Computed values

YReFe11 (space group Imm2), (001) slab | r2SCAN | E_surf: 2.26 J/m2
ilmenite-type manganese metastannate | r2SCAN (remark: not an altermagnet) | transport spin polarization for the optimal current direction: 0.00 % | maximal altermagnetic spin-splitting energy: 0.00 eV | mean altermagnetic band splitting: 0.000 eV
Cs2Hg3I8 (space group Cm), (010) slab | r2SCAN | E_surf: 0.08 J/m2
sodium fluoroberyllate (Na2BeF4) (space group P21/c) | r2SCAN | density ρ: 2.57 g/cm3 | signed distance to the hull of all other phases (positive above): -28 meV/atom | cohesive energy (E_coh): 4.60 eV/atom [measured: density 2.477 g/cm³ (γ', monoclinic, 293 K, pycnometry)]
NaLa2OsO6 (space group P21/c) | HSE06 | calculated lowest direct bandgap: 2.60 eV | density ρ: 7.25 g/cm3 | signed distance to the hull of all other phases (positive above): -36 meV/atom
Mo3Si4 (space group I4/mmm) | r2SCAN | bulk modulus K: 221 GPa
wolframite InTaO4 (space group P2/c) | HSE06 | calculated lowest direct bandgap: 5.53 eV | density ρ: 8.25 g/cm3 | signed distance to the hull of all other phases (positive above): -54 meV/atom
AlB2-type BaGa2, compare: elements | PBEsol | PBEsol equilibrium volume: 27.79 Å³/atom | energy of formation ΔEf (GGA-PBEsol): -0.489 eV/atom
zinc-blende gallium(III) arsenide (space group F-43m) | AFQMC on cohesion (with the RPA's size correction) | cohesive energy from auxiliary-field quantum Monte Carlo: 3.39 eV/atom | proportion of the cohesion energy arising from correlation effects: 48.9 % [measured: cohesive energy 3.25 eV per atom (zincblende)]
SiTe (space group Cmc21), (010) surface | r2SCAN | E_surf: 0.05 J/m2
K2PbIn2O6 (space group Cmcm) | r2SCAN | elastic shear modulus: 37 GPa | tensile modulus: 96 GPa
Zn2SeS (space group P-4m2) | HSE06+D3 | B (HSE06): 75 GPa | shear modulus (HSE06): 32 GPa | Young's modulus calculated with HSE06: 84 GPa | average speed of sound: 2.866 km/s | minimum shear modulus: 19.1 GPa
CsBeScSe3 (space group Cmcm) | r2SCAN | bulk modulus K: 32 GPa
CdGa4As4S (space group R3m) | HSE06+D3 | calculated Eg: 1.47 eV
KCu4S3 (space group P4/mmm), (102) slab | r2SCAN | E_surf: 0.28 J/m2
BaPt2As2 (space group P-1), non-spin-polarized | r2SCAN | atomic volume: 21.8 Å³/atom
Mg3MoN4 (space group Pmn21) | r2SCAN | E_f: -1.00 eV/atom
GdAlF6 (space group Fm-3m) | r2SCAN | E_f: -4.09 eV/atom
L12 TaRh3 (space group Pm-3m) | r2SCAN | density ρ: 14.10 g/cm3 | signed distance to the hull of all other phases (positive above): -104 meV/atom | cohesive energy (E_coh): 6.72 eV/atom | D(EF): 0.47 per eV per atom
MgTi4O8 (space group F-43m) | r2SCAN | E_f: -3.18 eV/atom
Hf2TiN3 (space group I4/mmm), (110) slab | r2SCAN | E_surf: 1.60 J/m2
SrFeC (space group P4/nmm), (001) slab | r2SCAN+rVV10 | E_surf: 0.67 J/m2
Zr5ZnSn3 (space group P63/mcm) | r2SCAN | E_f: -0.64 eV/atom
Na4Al3Si3O12(OCN) (space group Ccc2) | diffusion Monte Carlo on cohesion (with LDA's fixed nodes) | E_coh (DMC): 5.83 eV/atom
FePd6Bi (space group P4/mmm), (112) surface | r2SCAN | E_surf: 1.25 J/m2
Ga4SiO8 (space group C2/m) | HSE06 | calculated lowest direct bandgap: 4.62 eV | calculated SOC-corrected band gap: 4.60 eV
ilmenite-type magnesium metagermanate (space group R-3) | a learned potential, at 300 K with vibrations, on a structure that the potential relaxed and DFT didn't | finite-temperature volume V at 300 K (MLIP, vibrations included): 9.66 Å³/atom [measured: volume 9.67 Å³/atom (diffraction)]
Zr5H8 (space group I4/m), element: H | r2SCAN, harmonic | lowest zone-center optical phonon frequency from r2SCAN (imaginary modes shown as negative): 128 cm-1 | highest Γ-point phonon frequency without LO-TO splitting (r2SCAN): 1304 cm-1 | lowest wavenumber of the cell-doubling phonons calculated with r2SCAN (negative if imaginary): 74 cm-1 | r2SCAN most negative phonon frequency (0 if no imaginary modes): 0 cm-1 | maximum phonon wavenumber at the r2SCAN level: 1310 cm-1 | r²SCAN mean phonon frequency: 775 cm-1
Mn4Co5Ga (space group R-3m) | r2SCAN | bulk modulus K: 179 GPa
Li2CaSiSe4 (space group I-42m), (101) surface | r2SCAN+rVV10 (remark: perhaps lowered by a distortion) | E_surf: 0.55 J/m2
Mg2AsN3 (space group Cmc21) | AFQMC on cohesion (with the RPA's size correction) | cohesive energy from auxiliary-field quantum Monte Carlo: 4.136 eV/atom | proportion of the cohesion energy arising from correlation effects: 50 %
MgTeO4 (space group P2/c) | the RPA on formation and cohesion (on r2SCAN's orbitals) | ΔEf^RPA: -1.85 eV/atom | RPA cohesive energy: 4.08 eV/atom